| Crystal | Symmetry | Case | Theory | Remark | Result | observed |
|---|---|---|---|---|---|---|
| orthorhombic HfPtGe2 | Pmn21, No. 31 | - | r2SCAN | - | density of states within about 0.2 eV of the Fermi level 0.357 states/eV per atom | - |
| orthorhombic K4Na4O2I3Cl | Amm2, No. 38 | - | r2SCAN | doubtful: the cell and its end members may not have kept one structure | energy of mixing from K2Na2OI2 and K2Na2OCl2 in the I4/mmm structure 9.620 meV/atom | - |
| trigonal LaLuO3 | P3m1, No. 156 | (11-20) surface, 7.5 Å slab | PBEsol | - | surface energy 1.1 J/m2 | - |
| rhombohedral ScAlN2 | R-3m, No. 166 | - | MACE-MPA-0+D3(BJ) (machine-learned potential) | - | volume 10 Å³/atom | - |
| orthorhombic PdNiGeSi | Pmn21, No. 31 | - | PBE | - | lattice constant a 3.477 Å; lattice constant b 5.535 Å; lattice constant c 6.016 Å; density 7.626 g/cm³; mean distance to the nearest neighbour 2.391 Å; shortest distance between two atoms 2.349 Å | - |
| monoclinic InAl4Sb5 | Cm, No. 8 | neutral missing aluminum atom (V_{Al}) (site 1 of 4), calculated in a cell of 30 atoms | HSE06 | - | calculated gap between filled and empty levels 0.000 eV | - |
| GaP | - | neutral missing gallium atom (V_{Ga}), P-rich case, periodic cell with 32 atoms | PBEsol | - | formation energy 3.6 eV | - |
| Ta4C3 | R3m | - | r2SCAN | - | density of states within about 0.4 eV of the Fermi level 0.256 states/eV per atom | - |
| rhombohedral SiC | R3m, No. 160 | neutral missing carbon atom (V_{C}), +2% biaxial (111) strain, 54-atom supercell, C-rich conditions | PBEsol | doubtful | formation energy 4.2 eV | - |
| MgSn2ZnO4 | P4/mmm | - | RPBE | doubtful: the cell and its end members may not have kept one structure | energy of mixing from Mg3ZnO4 and Sn3ZnO4 in the Pm-3m structure 153.1 meV/atom | - |
| Cs2AgBiCl6 double perovskite | Fm-3m, No. 225 | - | HSEsol | - | calculated widest gap near the Fermi level 2.756 eV; calculated gap between filled and empty levels 2.756 eV | band gap = 2.77 eV (elpasolite (double perovskite), powder, indirect) |
| monoclinic NaLiNb2Br12 | Pc, No. 7 | isolated sheet, number of layers: 1 | PBE+D3(BJ) | - | formation energy -1.2 eV/atom | - |
| tetragonal Bi2Pd | - | neutral missing bismuth atom (V_{Bi}), Pd-rich case, periodic cell with 27 atoms | PBE+D3(BJ) | - | formation energy 0.6 eV | - |
| orthorhombic Nb2AsP | Imm2, No. 44 | neutral missing niobium atom (V_{Nb}) (next to 2 As and 4 P), 36-atom supercell at -0.75% (001) epitaxial strain ({001} in tetragonal indexing), pure-element chemical potentials | rev-vdW-DF2 | doubtful: it includes the strain energy of another functional's geometry | formation energy 3.9 eV | - |
| hexagonal HfWN2 | P-6m2, No. 187 | (11-20) surface, 7.4 Å slab | PBE | - | surface energy 2.3 J/m2 | - |
| orthorhombic HfC | Immm, No. 71 | - | PBEsol | - | density of states within about 0.4 eV of the Fermi level 0.148 states/eV per atom; Drude plasma energy (mean over directions) 3.564 eV; resistivity times mean free path, ρλ (mean over directions) 26.94 10⁻¹⁶ Ω m² | - |
| InLiO | P4/mmm | (110) surface, 6.4 Å film | PBE | - | mean distance to the nearest neighbour 2.128 Å; distance between the film's outermost nuclei 4.676 Å; shortest distance between two atoms 1.957 Å | - |
| rock-salt InN | Fm-3m | - | PBE | - | volume 13 Å³/atom | InN (P63mc): volume = 15.39 Å³/atom (diffraction) |
| orthorhombic PbSiGe2 | Pmn21, No. 31 | (100) surface, 6.3 Å slab | PBE | - | surface energy 0.5 J/m2 | - |
| tetragonal Mg3H2Cl4 | I4/mmm, No. 139 | neutral missing magnesium atom (V_{Mg}) (4-fold site), 36-atom supercell, elemental reference states | WC | doubtful: it includes the strain energy of another functional's geometry | formation energy 6.2 eV | - |
| orthorhombic SnPtSe4 | Imma, No. 74 | (110) surface, 5.4 Å slab | PBE | - | surface energy 0.4 J/m2 | - |
| orthorhombic Ag2Se | Cmcm, No. 63 | (100) surface, 6.8 Å slab | HSE06@PBE | - | ionization energy 5.7 eV | - |
| orthorhombic Ga5P4Sb | Imm2, No. 44 | - | PBE | - | lattice constant a 3.990 Å; lattice constant b 19.96 Å; lattice constant c 5.631 Å; density 4.400 g/cm³; mean distance to the nearest neighbour 2.409 Å; shortest distance between two atoms 2.379 Å | - |
| monoclinic SnGeSi4 | Cm, No. 8 | indium atom occupying a silicon lattice site (In_{Si}) (site 3 of 8), site fraction 1/24 | SCAN | doubtful: it includes the strain energy of another functional's geometry | substitution energy 0.9 eV | - |
| rhombohedral Y2ScAlN4 | R-3m, No. 166 | carbon atom occupying a nitrogen lattice site (C_{N}) (next to 3 Al and 3 Y), site fraction 1/16 | LDA | - | lattice constant a 3.243 Å; lattice constant c 31.14 Å; mean distance from the doped site to its 6 nearest neighbours 2.292 Å; change in volume per atom 0.777 % | - |
| AsI3 | P-31m | - | PET-OMat-S+D3(BJ) (machine-learned potential) | - | volume 37 Å³/atom | AsI3 (R-3): volume = 40.19 Å³/atom (diffraction) |
| triclinic Be4La2YScO10 | P1, No. 1 | - | LDA | doubtful | hole mass (harmonic mean over directions) 1.354 m_e | - |
| monoclinic Li2MnO3 | - | neutral missing lithium atom (V_{Li}) (site 2 of 3), calculated in a cell of 36 atoms | PBEsol | doubtful | net spin moment of the cell 0.001 μB; largest spin moment on one atom 2.259 μB | - |
| InGaAlAs3 | P1 | neutral In-on-Ga antisite (site 2 of 2), 24-atom cell, from the pure elements | revPBE | doubtful: it includes the strain energy of another functional's geometry | formation energy 0.4 eV | - |
| rhombohedral MgZnGe2O6 | R3, No. 146 | - | PBE | - | mean electron effective mass 0.27 m_e | - |
| LaSi2 | Fddd | - | PBEsol | - | density of states within about 0.4 eV of the Fermi level 0.519 states/eV per atom | - |
| BiSbSeTe2 | - | neutral missing tellurium atom (V_{Te}) (site 4 of 4) in a sheet, calculated in a cell of 20 atoms | PBEsol+D3(BJ) | doubtful | ionization energy 4.8 eV | - |